Within r2SCAN+rVV10, K3CrS4 (space group Fmm2) is found to have a cell volume per atom of 26.8 A^3/atom.
LuThNbO6 (space group Imm2, #44) was studied in r2SCAN, where its cell volume per atom equals 12.2 A^3/atom.
Rb2ThI6 (space group Fm-3m, #225) was studied in r2SCAN+rVV10, where its cell volume per atom equals 46.4 A^3/atom.
La2Cu11Zn6 (space group R-3m) was studied in r2SCAN, where its cell volume per atom equals 14.8 A^3/atom.
Li5Fe3O8 (space group Cmm2, #35) was studied in r2SCAN+U, where its cell volume per atom equals 10.6 A^3/atom.
AcSCl (space group Pnma) was studied in r2SCAN, where its cell volume per atom equals 27.4 A^3/atom.
Within r2SCAN, tetragonal MnFeAs (space group P4/nmm) is found to have a cell volume per atom of 14.6 A^3/atom. In experiments on it, the volume is 14.00 Å³/atom (diffraction).
Within r2SCAN, NiCuBe2 (space group Fm-3m, #225) is found to have a cell volume per atom of 9.1 A^3/atom.